Simulation summary

A (100) slab of K₅Sr₂As₃ [I4/mmm] (5.4 Å film) was studied in PBEsol, where its theoretical VBM–CBM gap equals 0.40 eV. The (10-10) surface of wurtzite AlN [P63mc] (8.1 Å film) was studied in HSE06@PBE, where its theoretical VBM–CBM gap equals 3.77 eV. When bulk AlN (P63mc) is measured, the band gap is 6.1 eV (direct). A (110) slab of zincblende gallium(III) antimonide [F4̄3m] (13.2 Å film) was studied in r²SCAN, where its theoretical VBM–CBM gap equals 0.61 eV. Measurements on bulk GaSb (zincblende, F-43m) find a band gap of 0.75 eV (300 K, direct). Within HSEsol, niobium monophosphide (NbP) [I4₁md] is found to have a theoretical VBM–CBM gap of 0.00 eV. In the lab, it shows a band gap of 0 eV (a metal, no gap). Within optB86b-vdW+U, tetragonal rutile vanadium(IV) oxide is found to have a theoretical VBM–CBM gap of 0.00 eV. Experiment gives VO2 (monoclinic M1, P21/c) an optical gap of 0.6 eV. Within PBEsol, the (001) surface of rock-salt LuBi [Fm-3m] (9.2 Å film) is found to have a theoretical VBM–CBM gap of 0.00 eV. In experiments on bulk LuBi (Fm-3m), the band gap is 0 eV (metallic, no gap). Within HSEsol, cesium chlorostannate (Cs₂SnCl₆) [I4/mmm] is found to have a theoretical VBM–CBM gap of 3.96 eV. Experimentally, Cs2SnCl6 (Fm-3m) has an optical gap of 4.89 eV (powder, diffuse reflectance). Within PBE, a (112̄0) slab of BaPtSb [P6̄m2] (4.5 Å film) is found to have a theoretical VBM–CBM gap of 0.00 eV. When bulk BaPtSb (P-6m2) is measured, the band gap is 0 eV (a metal, no gap).